{"formula": "Sc6PdCu5", "sg": "Cmmm, No. 65", "xc": "DFT-r2SCAN", "modulus of rigidity [GPa]": 42.8, "modulus of elasticity [GPa]": 112, "transverse contraction ratio": 0.31, "D_calc [g/cm^3]": 5.61, "bulk modulus [GPa]": 99.8, "universal anisotropy factor A_U": 0.07}
{"formula": "HgCr2Se4", "sg": "Fd-3m", "measured": "bulk modulus 77.7 GPa (powder, high-pressure equation of state)", "xc": "DFT-r2SCAN", "modulus of rigidity [GPa]": 27.2, "modulus of elasticity [GPa]": 72.4, "transverse contraction ratio": 0.33, "D_calc [g/cm^3]": 6.49, "bulk modulus [GPa]": 72.3, "universal anisotropy factor A_U": 0.68}
{"formula": "La3PdPt2Sn3", "sg": "P-62m, No. 189", "xc": "DFT-r2SCAN", "modulus of rigidity [GPa]": 42.7, "modulus of elasticity [GPa]": 112, "transverse contraction ratio": 0.31, "D_calc [g/cm^3]": 9.77, "bulk modulus [GPa]": 95.2, "universal anisotropy factor A_U": 0.10}
{"formula": "Sr2PtZn2", "sg": "C2/m, No. 12", "xc": "DFT-r2SCAN", "modulus of rigidity [GPa]": 16.2, "modulus of elasticity [GPa]": 42.9, "transverse contraction ratio": 0.33, "D_calc [g/cm^3]": 6.44, "bulk modulus [GPa]": 40.4, "universal anisotropy factor A_U": 0.62}